Simulation summary

Within PBE+U, titanium orthosilicate (TiSiO4) in F-43m, cubic (relaxed from F-43m) is found to have a V/N of 21.4 Å3/atom.
Within PBEsol, Al5GaN6 in P31m (-4.5% uniaxial strain along [0001]) is found to have a V/N of 10.4 Å3/atom.
Within MACE-MPA-0 (machine-learned potential), carbon dioxide (CO2) in P6_222, hexagonal is found to have a V/N of 8.6 Å3/atom. When CO2 (Pa-3) is measured, the volume is 14.82 Å³/atom (150 K, diffraction).
Within SevenNet-0 (machine-learned potential), La2Ni4Zn3Ge3 in P6/mmm, hexagonal (under biaxial strain of -2.4% in the (0001) plane) is found to have a V/N of 16.6 Å3/atom.
Within MACE-MPA-0 (machine-learned potential), Ni3Cu3Sn2 in Pmm2, orthorhombic is found to have a V/N of 13.6 Å3/atom.
Sn3S2Se4 in C2/m, monoclinic (C2/m ordered phase, 33% dissimilar pairs) was studied in PET-OMat-S+D3(BJ) (machine-learned potential), where its V/N equals 24.8 Å3/atom.
Within SevenNet-l3i5 (machine-learned potential), In2GaAlO6 in P-6m2, hexagonal (at 9 GPa) is found to have a V/N of 11.1 Å3/atom.
SrCaTi2O6 in Amm2, orthorhombic was studied in r2SCAN, where its V/N equals 11.8 Å3/atom.
Hg4SeTe2S in Aem2, orthorhombic (under biaxial strain of -1.5% in the (001) plane) was studied in SevenNet-0 (machine-learned potential), where its V/N equals 32.6 Å3/atom.
WMo7Ir5Pt3 in Pm, monoclinic was studied in r2SCAN+rVV10, where its V/N equals 14.8 Å3/atom.
Within r2SCAN, TiSi in Cmmm is found to have a V/N of 14.4 Å3/atom.
Within LDA, lithium metaarsenite (LiAsO2) in R-3m, rhombohedral is found to have a V/N of 10.2 Å3/atom.
MnFe3Ni12 in P4/mmm, tetragonal (under biaxial strain of -0.8% in the (001) plane) was studied in SevenNet-0 (machine-learned potential), where its V/N equals 11.0 Å3/atom.
Within MACE-MPA-0 (machine-learned potential), wurtzite GaAs in P63mc (+1% biaxial strain in the (10-10) plane) is found to have a V/N of 24.0 Å3/atom. In the lab, unstrained GaAs (F-43m) shows a volume of 22.59 Å³/atom (diffraction).
Within PET-OMat-S (machine-learned potential), AuBe5-type ZrNi5 in F-43m is found to have a V/N of 12.4 Å3/atom.
alumina (Al2O3) in R-3, rhombohedral (under biaxial strain of -4.5% in the (0001) plane) was studied in PBEsol, where its V/N equals 8.5 Å3/atom. When unstrained Al2O3 (R-3c) is measured, the volume is 8.50 Å³/atom (diffraction).